Simulation summary

formula & space group & system & measured & theory & remark & result \\
\hline
Cr1 Ir2 Zn1 & No. 65 & - & - & LDA (VWN) & - & density of states within about 0.4 eV of the Fermi energy 0.738 states/eV per atom \\
Co2 In1 Mn1 & No. 225 & - & - & GGA-PBEsol & - & mean atomic volume 12.7 A^3/atom \\
Ga1 H1 Rb1 Sb1 & No. 156 & - & - & AFQMC & - & E$_{coh}$ per atom 2.638 eV per atom \\
Ag1 Au2 Hf3 Zn6 & No. 71 & - & - & GGA-PBEsol & - & average distance from Au to its 8 nearest neighbors 2.732 angstrom \\
Li2 Na1 S9 & No. 44 & - & - & GGA-PBEsol & - & mean atomic volume 19.8 A^3/atom \\
F4 In1 La1 & No. 15 & - & - & HSE & - & lowest zone-center optical phonon frequency (negative if imaginary) 15.05 cm⁻¹ \\
Ge1 Ni1 Y1 & No. 129 & - & - & MACE-MPA-0 (machine-learned potential) & - & isotropic shear modulus μ (Hill approximation) 46.70 GPa; Hill-averaged Young's modulus 120.0 GPa; C11 152.6 GPa; C12 42.74 GPa; C13 74.34 GPa; C33 151.0 GPa \\
Cu2 Hg1 Se2 Sn1 Te2 & No. 42 & - & - & HSE & - & mean atomic volume 27.7 A^3/atom \\
NaLiBe2Bi2 & P-3m1 & - & - & HSE & - & computed minimum direct band gap 1.060 eV \\
Hg5 S4 Te1 & No. 119 & - & - & Stillinger-Weber (force field) & - & isotropic shear modulus μ (Hill approximation) 20.14 GPa; Hill-averaged Young's modulus 54.46 GPa; C11 86.69 GPa; C12 43.29 GPa; C13 52.50 GPa; C33 83.04 GPa \\
CrB-type ScSi & Cmcm & -1% uniaxial strain along [010] & - & GAM & - & mean atomic volume 16.6 A^3/atom \\
Ba3 Hf1 O9 Pb1 Sn1 & No. 156 & - & - & mBJ & - & conduction-band effective mass 0.35 mₑ \\
IrAgCu2 & P4/mmm & at 5 GPa & - & LDA & without LO-TO splitting & highest Γ-point phonon frequency 271 cm⁻¹ \\
γ′-tetracobalt nitride & - & (111) plane strained biaxially by +3% & - & SevenNet-0 (machine-learned potential) & without LO-TO splitting & highest Γ-point phonon frequency 368 cm⁻¹ \\
Ag2 Cu2 In1 Sn1 & No. 107 & - & - & HSE & - & heat of formation 0.05 eV per atom \\
carborundum & No. 65 & (001) plane strained biaxially by -0.8% & unstrained SiC (24-layer polytype, R3m): volume = 10.37 Å³/atom (diffraction) & PBEsol+D3(BJ) & - & mean atomic volume 14.1 A^3/atom \\